DFT results

alpha-SnO (space group P4/nmm), +1.5% biaxial strain in the (001) plane; PBE+D3(BJ); unit cell dimension a: 3.896 Å; c-axis lattice parameter: 4.697 Å; ρ: 6.275 g/cm^3; mean nearest-neighbour (NN) spacing: 2.258 Å; minimum first-shell distance around O: 2.258 Å; distance from oxygen to the furthest atom in its first coordination sphere: 2.258 Å; vs measured: unstrained SnO (tetragonal, P4/nmm): a = 3.77 Å, density 6.446 g/cm³
trigonal W2S3Se (space group P3m1); PBE+D3(BJ); ρ: 8.367 g/cm^3; mean nearest-neighbour (NN) spacing: 2.430 Å; unit cell dimension a: 3.183 Å; c-axis lattice parameter: 12.28 Å; average distance from the W site to its 6 nearest neighbors: 2.440 Å
orthorhombic GaCuSeTe (space group I212121), +3% (001) biaxial strain, out-of-plane dimension fixed; DFT (LDA) (remark: without LO-TO splitting); highest phonon wavenumber at q = 0 (without LO–TO splitting): 208 cm-1
rhombohedral GaLi3O3 (space group R32); MACE-MPA-0 (machine-learned potential); frequency of the lowest Γ-point optical mode (negative values denote imaginary frequencies): -289.7 cm-1
orthorhombic NiPtCoFe (space group Pmm2), -1.6% axial strain in the [010] direction; DFT (r2SCAN); net magnetic moment μ: 1.49 μB per atom; vs measured: unstrained Fe0.25Co0.25Ni0.25Pt0.25 (alloy, Fm-3m): saturation moment per atom 1.464 μB (magnetization isotherm at 50 K)
BaCl2 (space group P-62m), -1% uniaxial strain along [0001]; CHGNet 0.3.0 (machine-learned potential); strain energy per atom: 0.200 meV atom⁻¹; σ (uniaxial, tension positive): -0.214 GPa
LiCdVO4 (space group P4322); PBE+U; highest spin moment of any atom: 0.000 Bohr magnetons
hexagonal ReMo2TiTe8 (space group P-6m2), under 2 GPa pressure; optB88-vdW; N(E) within ~0.4 eV of E_F: 0.439 states/eV per atom